Simulation summary

## CsCuS3U (space group Cmcm)
DFT-PBEsol results
lattice constant a: 3.903 Å
lattice constant b: 15.20 Å
lattice constant c: 10.12 Å
experimental value: a = 4 Å (single crystal, 153 K, single-crystal X-ray diffraction, on the paper's own axes)

## CdAl4AsP3S (space group Pm)
DFT-r2SCAN results
onset of strong absorption (10 per μm): 3.523 eV
reflectance at 589 nm: 24.34 %
refractive index at 589 nm: 2.948
extinction coefficient at 589 nm: 0.000
refractive index at 193 nm: 1.733
extinction coefficient at 193 nm: 2.629